First-principles data

Within r2SCAN meta-GGA, Rh5Ga2As (space group Pbam, orthorhombic) (c < a < b setting) is found to have a unit cell dimension a of 5.453 Å, a lattice constant b of 10.186 Å and a unit-cell parameter c of 4.017 Å.
Within r2SCAN meta-GGA, B-doped layered hexagonal AlN (4.17% of cation sites, layers held flat) (epitaxially strained to the (0001) plane of the wurtzite phase at -3% biaxial strain, single Al46B2N48 SQS) (remark: not checked against measurements) is found to have an a-axis length of 2.993 Å and a c lattice parameter of 4.895 Å.
Within DFT-LDA, La-doped layered hexagonal AlN (16.7% of cation sites, layers held flat) (epitaxially strained to the (0001) plane of the wurtzite phase at 0% biaxial strain, single Al40La8N48 SQS) (remark: not checked against measurements) is found to have an a-axis length of 3.224 Å and a c lattice parameter of 5.085 Å.
Sn-substituted anatase TiO2 (5 Sn on Ti sites per 8 formula units) (P2, one SQS, σ_ij = 0, ideal anatase frame with a ≤ b) was studied in r2SCAN+rVV10 (remark: not checked against measurements), where its unit-cell dimension a equals 3.895 Å, its lattice constant b equals 3.895 Å, its unit cell parameter c equals 10.099 Å, its V per formula unit equals 38.30 Å³ and its greatest deviation of any interaxial angle from 90° equals 0.1 °.
Within r2SCAN+rVV10, zinc-blende-type Al0.75Sc0.25N alloyed with Y at a cation fraction of 2.08% (fully relaxed, single Al35Sc12YN48 SQS) (remark: not checked against measurements) is found to have an a-axis length of 4.508 Å.
Within RPBE, CsCl-type RhGa is found to have a unit cell dimension a of 3.059 Å. When it is measured, a = 3.003 Å (diffraction).
ZrAu3 (space group Pmmn, orthorhombic) (cell edges ordered a < c < b) was studied in r2SCAN meta-GGA, where its unit cell dimension a equals 4.840 Å, its lattice constant b equals 6.139 Å and its unit-cell parameter c equals 4.917 Å. Experimentally, ZrAu3 (Pmmn) has a = 4.802 Å (polycrystal, X-ray Rietveld refinement, on the paper's own axes).
Within r2SCAN meta-GGA, the polar Pca2₁ phase of HfO2 with 6.25 cat.% Al and 6.25 cat.% Ta ((001) film, 0% biaxial strain, one Hf28Al2Ta2O64 SQS) (remark: not checked against measurements) is found to have an a-axis length of 5.256 Å, a b of 4.991 Å and a c lattice parameter of 5.037 Å.
polar orthorhombic (Pca21) ZrO2 with Be on 3.12% of the cation sites and compensating vacancies on 1.56% of the O sites ((111) film, -2% biaxial strain, one Zr31BeO63 SQS) was studied in DFT (PBEsol) (remark: not checked against measurements), where its a-axis length equals 5.214 Å, its b equals 5.030 Å and its c lattice parameter equals 5.019 Å.
Within DFT-LDA, rock salt AlN with Y on 16.7% of the cation sites (stress-free, one quasi-random Al40Y8N48 cell) (remark: not checked against measurements) is found to have an a-axis length of 4.196 Å.
Sc5Pd4Si6 (space group Immm, orthorhombic) (c > b > a) was studied in r2SCAN meta-GGA, where its unit cell dimension a equals 3.983 Å, its lattice constant b equals 9.464 Å and its unit-cell parameter c equals 13.210 Å. In the lab, it shows a = 3.977, b = 9.46, c = 13.159 Å (293 K, diffraction, on the paper's own axes).
hexagonal BaZrSe3 (space group P63/mmc) was studied in r2SCAN meta-GGA (remark: without dispersion, so weakly bound layers or chains may lie too far apart), where its unit cell dimension a equals 7.210 Å and its unit-cell parameter c equals 6.433 Å.
polar orthorhombic (Pca21) HfO2 with Mg on 6.25% of the cation sites and compensating vacancies on 3.12% of the O sites ((001) film, +2% biaxial strain, one Hf30Mg2O62 SQS) was studied in r2SCAN+rVV10 (remark: not checked against measurements), where its a-axis length equals 5.308 Å, its b equals 5.124 Å and its c lattice parameter equals 5.003 Å.
Within r2SCAN+rVV10, the anatase polymorph of TiO2 (-3% biaxially strained (112) film, C2/c structure, axes as in the parent anatase cell, taking a ≤ b) (remark: not checked against measurements) is found to have a unit-cell dimension a of 3.758 Å, a lattice constant b of 3.758 Å, a unit cell parameter c of 9.387 Å, a V per formula unit of 33.05 Å³ and a greatest deviation of any interaxial angle from 90° of 2.9 °.
B2 SrCd was studied in r2SCAN meta-GGA, where its unit cell dimension a equals 4.041 Å. Measurements on it find a = 4.011 Å (CsCl type).
Within r2SCAN+rVV10, wurtzite-type AlN with magnesium substituted on 8.33% and silicon on 8.33% of the cation sites (fully relaxed, single Al40Mg4Si4N48 SQS) (remark: not checked against measurements) is found to have an a-axis length of 3.109 Å and a c lattice parameter of 4.983 Å.
Within DFT (PBEsol), polar orthorhombic (Pca21) Hf0.5Zr0.5O2 with Gd on 12.5% of the cation sites and compensating vacancies on 3.12% of the O sites ((001) film, 0% biaxial strain, one Hf14Zr14Gd4O62 SQS) (remark: not checked against measurements) is found to have an a-axis length of 5.257 Å, a b of 5.080 Å and a c lattice parameter of 5.129 Å.
polar orthorhombic (Pca21) HfO2 with Gd on 12.5% of the cation sites and compensating vacancies on 3.12% of the O sites ((001) film, -2% biaxial strain, one Hf28Gd4O62 SQS) was studied in r2SCAN meta-GGA (remark: not checked against measurements), where its a-axis length equals 5.168 Å, its b equals 4.976 Å and its c lattice parameter equals 5.202 Å.
the polar Pca2₁ phase of HfO2 with 12.5 cat.% In and 12.5 cat.% Nb (fully relaxed, single Hf24In4Nb4O64 SQS) was studied in DFT-LDA (remark: not checked against measurements), where its a-axis length equals 5.187 Å, its b equals 4.969 Å and its c lattice parameter equals 5.003 Å.
D0a NbNi3 (cell edges ordered a < c < b) was studied in r2SCAN meta-GGA, where its unit cell dimension a equals 4.215 Å, its lattice constant b equals 5.064 Å and its unit-cell parameter c equals 4.511 Å. When NbNi3 (Pmmn) is measured, a = 4.26, b = 5.116, c = 4.565 Å (diffraction, on the paper's own axes).
anatase TiO2:La,H (1 La replacing Ti, 1 interstitial H, 8-formula-unit cell) (lowest-energy configuration found, zero stress, space group P1, axes of the ideal anatase cell with a ≤ b) was studied in DFT (PBEsol) (remark: not checked against measurements), where its unit-cell dimension a equals 3.749 Å, its lattice constant b equals 3.752 Å, its unit cell parameter c equals 10.433 Å, its V per formula unit equals 36.68 Å³ and its greatest deviation of any interaxial angle from 90° equals 1.6 °.
Within r2SCAN+rVV10, perovskite SrTiO3 with 1 Ti replaced by Zr in a supercell of 4 formula units (P4 phase in a (001) film epitaxially constrained to the SrVO3 lattice, referred to pseudocubic axes a ≤ b) (remark: not checked against measurements; for one orientation of the dopants) is found to have a unit-cell dimension a of 3.818 Å, a lattice constant b of 3.818 Å, a unit cell parameter c of 4.100 Å, a V per formula unit of 59.77 Å³ and a mean metal–anion–metal bridging angle between octahedra of 165.9 °.
Within DFT-LDA, SrTiO3 crystallized in a perovskite lattice (epitaxial (111) film, 0% in-plane biaxial strain, P-1 symmetry, axes a_pc ≤ b_pc ≤ c_pc) (remark: not checked against measurements) is found to have a unit-cell dimension a of 3.847 Å, a lattice constant b of 3.848 Å, a unit cell parameter c of 3.867 Å, a V per formula unit of 57.26 Å³, a mean metal–anion–metal bridging angle between octahedra of 171.3 ° and a greatest deviation of any interaxial angle from 90° of 0.2 °.
Within r2SCAN meta-GGA, CaPdPb (space group P-62m) is found to have a unit cell dimension a of 7.891 Å and a unit-cell parameter c of 3.884 Å. As measured, it has a = 7.845, c = 3.883 Å (diffraction).
Within r2SCAN+rVV10, the anatase polymorph of TiO2 with 1 Al and 1 V incorporated substitutionally at Ti sites for every 8 formula units (lowest-energy configuration found, zero stress, space group P2, axes of the ideal anatase cell with a ≤ b) (remark: not checked against measurements) is found to have a unit-cell dimension a of 3.742 Å, a lattice constant b of 3.742 Å, a unit cell parameter c of 9.456 Å, a V per formula unit of 33.09 Å³ and a greatest deviation of any interaxial angle from 90° of 0.3 °.
V (space group Im-3m) was studied in RPBE, where its unit cell dimension a equals 3.0211 Å. Experiment gives V (Im-3m) a = 3.027 Å (polycrystal, grazing-incidence X-ray diffraction).
perovskite BaTiO3 ((111) film at 0% biaxial strain, space group R3m, pseudocubic axes a ≤ b ≤ c) was studied in DFT-LDA (remark: not checked against measurements; functionals give different space groups), where its unit-cell dimension a equals 3.943 Å, its lattice constant b equals 3.950 Å, its unit cell parameter c equals 3.950 Å, its V per formula unit equals 61.52 Å³, its mean metal–anion–metal bridging angle between octahedra equals 174.2 ° and its greatest deviation of any interaxial angle from 90° equals 0.1 °.
Within r2SCAN meta-GGA, polar orthorhombic (Pca21) ZrO2 with Mg on 6.25% of the cation sites and compensating vacancies on 3.12% of the O sites ((001) film, 0% biaxial strain, one Zr30Mg2O62 SQS) (remark: not checked against measurements) is found to have an a-axis length of 5.257 Å, a b of 5.077 Å and a c lattice parameter of 5.108 Å.
Within DFT-LDA, rock salt Al0.67Sc0.33N with compensating vacancies on 4.17% of the cation sites and compensating vacancies on 4.17% of the N sites (stress-free, one quasi-random Al30Sc16N46 cell) is found to have an a-axis length of 4.186 Å.
Within DFT (PBEsol), wurtzite-type AlN with calcium substituted on 16.7% and titanium on 16.7% of the cation sites ((0001) film, +2% biaxial strain, one Al32Ca8Ti8N48 SQS) (remark: not checked against measurements) is found to have an a-axis length of 3.320 Å and a c lattice parameter of 4.982 Å.
Within HSE06 hybrid DFT, AlN (wurtzite), Sc content 8.33% of cation sites (fully relaxed, single Al44Sc4N48 SQS) is found to have an a-axis length of 3.143 Å and a c lattice parameter of 4.983 Å.
Within r2SCAN meta-GGA, B20 rhodium monosilicide is found to have a unit cell dimension a of 4.683 Å. In the lab, RhSi (P213) shows a = 4.686 Å (four-circle X-ray diffraction).